Simulation summary

compound, space group, lab value, functional, result
marcasite-type RuP2, Pnnm, volume = 14.42 Å³/atom (diffraction), HSE06, volume 14.3 Å³/atom
potassium silver cerium bromide K2AgCeBr6, Fm-3m, -, r²SCAN, density 3.63 g/cm³; energy above competing phases 90 meV/atom; cohesive energy 3.37 eV/atom
iron beryllium boride FeBeB, P-62m, -, r²SCAN, shear modulus 185 GPa; Young's modulus 431 GPa
Nb-Co compound NbCo7, Fm-3m, -, r²SCAN, largest atomic moment 2.11 μB; magnetisation 1.22 T; size of the spin polarisation at Fermi level 81 %; lead of parallel spins over the best other order 74 meV per magnetic atom
lithium strontium gallium nitride LiSrGaN2, P3m1, -, HSE06, computed band gap 1.62 eV
MnGeO3, Pmma, "MnGeO3 (orthorhombic, Pbca): ordered moment = 4.27 μB (for Mn, 1.1 K, Mn II site)", r2SCAN+U, largest atomic moment 4.07 μB; magnetisation 0.00 T; lead of parallel spins over the best other order -132 meV per magnetic atom
cubic perovskite CsCaBr3, Pm-3m, -, r2SCAN0, formation energy -2.33 eV/atom
IBrCl2, P-1, -, rev-vdW-DF2, density 3.64 g/cm³; energy above competing phases 4 meV/atom